ZnTiO3 (zinc metatitanate) (Pna2_1, No. 33) (+3% (001) biaxial strain, out-of-plane dimension fixed) was studied in GGA-PBE (remark: doubtful), where its shortest Zn–neighbor distance in the first coordination shell equals 2.001 Å and its maximum first-shell bond length around zinc equals 2.138 Å.
In experiments on SnSSe (alloy, P-3m1), the band gap is 1.59 eV (nanostructure, diffuse reflectance). Within PBE+D3(BJ), Janus SnSSe (P3m1, No. 156) is found to have a calculated band gap of 0.75 eV.
Sb3InO4Se2 (Amm2, No. 38) (8 GPa) was studied in GGA-PBEsol, where its density of states within about 0.2 eV of the Fermi energy equals 0.077 states/eV per atom.
cubic PZO (8 GPa) was studied in GGA-PBEsol (remark: without LO-TO splitting), where its highest optical phonon frequency at Γ equals 619 cm^-1.
Within PET-OMat-S+D3(BJ) (machine-learned potential), MgZn2S2Se (P3m1) is found to have a stiffness matrix element C44 of 18.14 GPa, a Hill-averaged Poisson ratio of 0.337, a speed of sound (longitudinal, polycrystalline) of 5.023 km/s, a S-wave velocity of the polycrystalline material of 2.492 km/s and a ΘD (elastic) of 299.6 K.
Within GGA-PBEsol, MgZnO2 (Pmn2_1, No. 31) (under biaxial strain of +1% in the (001) plane) is found to have a strain energy of 0.896 meV/atom and a mean in-plane stress (negative in compression) of 1.290 GPa.
Within GGA-PBE, Fe3Ni4 (C2/m) (-1% biaxial strain in the (100) plane) is found to have a net magnetic moment μ of 1.48 μB/atom.
Within DFT-LDA, KCo2SbAs (I4mm, No. 107) (-1.5% uniaxial deformation along [001]) is found to have a volume per atom of 19.5 Å³/atom.